Calculated properties

crystal  symmetry  system  functional  remark  bulk elastic modulus [GPa]  observed
hexagonal La2O3  -  at 8 gigapascals  PBEsol  -  155  La2O3 (P-3m1): bulk modulus = 113 GPa (powder, high-pressure equation of state)
Li4Mg3ZnAs4  P-43m  -  PET-OMAD-S (machine-learned potential)  -  46  -
cubic NbC  -  -  PBE  -  303  bulk modulus = 296 GPa
TiMo2  I4/mmm  -  PET-MAD-S 1.6 (machine-learned potential)  -  162  -
2H-SnS2  P-3m1  -  PBE+D3(BJ)  -  36  bulk modulus = 27.9 GPa
InPtLi2  F-43m, No. 216  -  PBEsol  -  82  -
ordered Si0.5Ge0.5  P-6m2, No. 187  (0001) biaxial strain, ε = +2.4%  PBEsol  -  67  -
NbFeSb  F-43m  at 6 GPa  PBEsol  -  211  -
CO2  I-42d  -  PBEsol  -  146  bulk modulus = 136 GPa (V (partially collapsed β-cristobalite), EOS fit to 8-65 GPa data, XRD equation of state)
Mg2CaP2  P-3m1, No. 164  -  PET-OMat-S (machine-learned potential)  -  56  -
chalcopyrite-type LiPN2  -  -  PBEsol  -  138  -
CuAl  P63/mmc, No. 194  -  MACE-MPA-0 (machine-learned potential)  -  120  -
ordered Ga0.5In0.5P  P3m1, No. 156  -  PBEsol  -  73  -
Ru2LaSi2  Fmmm, No. 69  -  PET-OMAD-S (machine-learned potential)  -  127  -
Mg3PbSe4  Pm-3m  -  LDA  -  64  -
PtAgW2  Pmm2, No. 25  -  r2SCAN  -  261  -
VZr2N3  P-3m1  -  PBEsol  doubtful  281  -
RhRu3  Pm-3m, No. 221  -  MACE-MPA-0 (machine-learned potential)  -  331  -
SnPdMgAg  F-43m, No. 216  -  PBEsol  -  102  -
CuWAl6  P4/mmm  -  PBEsol  -  120  -
LuS  Fm-3m, No. 225  with the lattice vectors of LaS  PBE  -  16  -
Ru2AlTi  P4/mmm, No. 123  -  PBEsol  -  228  -
YKO2  R-3m, No. 166  with the lattice vectors of KLaO2  LDA  -  46  -
AlAu2Hf  Fm-3m, No. 225  -  PBEsol  -  160  -
ordered Sc0.5Ga0.5N  P3m1, No. 156  with the lattice vectors of ScInN2  PBEsol  -  80  -
Ti3LuN4  Pm-3m, No. 221  -  PET-OMAD-S (machine-learned potential)  -  240  -
ordered Mg0.75Zn0.25O  Pm-3m, No. 221  (001) biaxial strain, ε = -1%  PBEsol  -  174  -
MoAl2  P6/mmm  -  r2SCAN+SOC  -  166  -
Ti2Mo2CN  I-4m2  -  r2SCAN  -  195  -
tetragonal KHF2  -  -  PBEsol  -  29  bulk modulus = 25.1 GPa (powder)
AlScYN3  P3m1, No. 156  -  PBEsol  -  203  -
GaAs  -  (001) biaxial strain, ε = +4.5%  PBEsol  -  56  unstrained GaAs (cubic, F-43m): bulk modulus = 75 GPa